Calculated properties

Al2CS (I-42d) by TASK (remark: doubtful) → direction-averaged hole mass mh (harmonic mean) 0.566 m_e
YAu2InAl (No. 129) by DFT-r2SCAN (remark: doubtful) → N(E) within ~0.2 eV of EF 0.424 states/eV per atom
In2Ga4PSb5 (P3m1) by DFT-PBEsol → formation energy -0.06 eV/atom
Cd2HgMgTe4 (No. 8) by SCAN+rVV10 (remark: doubtful: it includes the strain energy of another functional's geometry) → formation energy -0.49 eV/atom
MoCo3Si4 (No. 146) by GAM → N(E) within ~0.2 eV of EF 0.800 states/eV per atom
Sr2Sc2O5 (P4/mmm), -2% uniaxial strain along [100] by mBJ → electron band mass 0.87 m_e
LaAl2Si2 (P-3m1) by MS2 → N(E) within ~0.2 eV of EF 0.384 states/eV per atom
CuCNSe (No. 186) by SevenNet-0 (machine-learned potential) → bulk modulus 32 GPa
Pb2Zn2S3Te (Amm2), on the lattice of Pb2Cd2S3Te by DFT-HSE06 → electron band mass 0.57 m_e
Ce2CoIr3B4C2 (No. 21) by SevenNet-l3i5 (machine-learned potential) → formation energy -0.60 eV/atom
Ba2AlGeP (No. 11) by PET-OMat-S (machine-learned potential) → cell volume per atom 33.4 A^3/atom
LaMn2SiGeC (No. 99) by PET-OMat-S (machine-learned potential) → G_VRH 95.61 GPa, E_Hill 234.7 GPa, C11 274.6 GPa, C12 114.0 GPa, C13 79.26 GPa, C33 214.1 GPa
TiTa2Nb4 (No. 12) by DFT-PBEsol → formation energy 0.01 eV/atom
C40 moly disilicide, uniaxially strained by -1.5% along [11-20] by DFT-PBEsol → median of the optical transition energies 3.052 eV, ΔE vs. the undeformed cell 3.880 meV/atom, uniaxial stress σ (positive in tension) -6.216 GPa
carborundum (SiC) (No. 115) by DFT-r2SCAN → cell volume per atom 10.6 A^3/atom [expt.: SiC (R3m): volume 10.35 Å³/atom (diffraction)]
Ge2Cd2STe3 (P4/mmm) by SCAN (remark: doubtful: it includes the strain energy of another functional's geometry) → formation energy -0.22 eV/atom
FePd2Al3 (No. 123) by optB88-vdW → theoretical VBM–CBM gap 0.00 eV
Y2HfZrZn12 (No. 187) by DFT-r2SCAN → cell volume per atom 16.9 A^3/atom
Zr3CrIn2C2 (No. 156) by AM05 → N(E) within ~0.2 eV of EF 0.400 states/eV per atom, DOS spin polarization near EF 27.49 %, highest spin moment of any atom 1.941 Bohr magnetons
Rh4AgCu (Amm2) by PET-OMat-S (machine-learned potential) → lowest zone-center optical phonon frequency (negative if imaginary) 110.0 1/cm
Rh5Al3 (No. 65), +1% equibiaxial strain in (010) by DFT-HSE06 → theoretical VBM–CBM gap 0.00 eV
yttrium oxide bromide (YOBr) (No. 129) by SevenNet-0+D3(BJ) (machine-learned potential) → cell volume per atom 19.9 A^3/atom
ScHfPt4Si2 (Amm2) by r²SCAN+rVV10 → N(E) within ~0.2 eV of EF 0.288 states/eV per atom
C14H10Br4FeS9 (No. 2) by DFT (LDA) → cell volume per atom 14.5 A^3/atom [expt.: volume 16.32 Å³/atom (296 K, diffraction)]
Au8InSn2 (C2/m) by DFT-PBEsol → formation energy -0.07 eV/atom
BaCu2O2 (No. 141), uniaxially strained by +1% along [001] by SevenNet-l3i5 (machine-learned potential) → cell volume per atom 17.0 A^3/atom [expt.: unstrained BaCu2O2 (I41/amd): volume 16.48 Å³/atom (diffraction)]
SrGe2Sb2 (R-3m) by DFT-PBEsol → cell volume per atom 27.4 A^3/atom
Cu2ZnPbS2Se2 (No. 1) by PET-OMat-S (machine-learned potential) → bulk modulus 58 GPa
C2H6Zn (No. 14), P = 2 GPa by HSE06+D3 → theoretical VBM–CBM gap 5.36 eV
lutetium monotelluride (LuTe) (No. 187), lattice fixed to that of HfTe by DFT-HSE06 → theoretical VBM–CBM gap 0.00 eV
FeO2I (No. 12) by DFT-PBEsol → net spin moment 0.00 μ_B/atom
antiperovskite Sr3SnO, strained +4.5% in shear between [110] and [001] by WC → ΔE vs. the undeformed cell 6.843 meV/atom, shear stress 1.844 GPa